C13H14BN3O (P1): theory against experiment

Volume
- calculated, r2SCAN+rVV10: 9.63 Å³/atom
- experiment: 10.20 Å³/atom (293 K, diffraction)